We ran optB88-vdW on LuHBrI (P3̄m1) (remark: without LO-TO splitting) and found that its highest Γ-point phonon frequency is 1039 1/cm.

We ran SevenNet-0+D3(BJ) (machine-learned potential) on β-gallium(II) sulfide (P6₃/mmc) and found that its volume is 21 Å³/atom. As measured, GaS (P63/mmc) has a volume of 21.57 Å³/atom (diffraction).

When Au₂CuIn (Fm3̄m) is calculated with r2SCAN+SOC, the density of states N(E) averaged over approximately EF ± 0.2 eV is 0.257 states/eV per atom and the average vF is 13.63 10⁵ m/s.

We ran r²SCAN on Cu5Co3Ni6 (Cm) and found that its density of states N(E) averaged over approximately EF ± 0.4 eV is 0.893 states/eV per atom, its spin polarization around the Fermi energy is -64.30 % and its maximum atom-resolved spin moment is 1.983 μB.

When Ca₂AgBiSe₄ (P2/m) is calculated with AM05, the hole effective mass (harmonic mean over directions) is 0.389 m_0.

We ran rev-vdW-DF2 on CuNCO (Pm) and found that its extinction coefficient κ (λ = 193 nm) is 1.494.

When ordered Ga₀.₇₅Al₀.₂₅P₀.₂₅Sb₀.₇₅ (R3m) is calculated with GGA-PBEsol, the E_f is -0.1 eV per atom.

When Pb2HfTiO6 (P4/mmm) is calculated with r²SCAN, the density is 9.310 g/cc, the mean nearest-neighbor separation is 2.145 Å, the lattice parameter along the a axis is 4.049 Å, the lattice parameter c is 8.017 Å and the ⟨dNN⟩ (Hf site, 6-fold coordination) is 2.045 Å.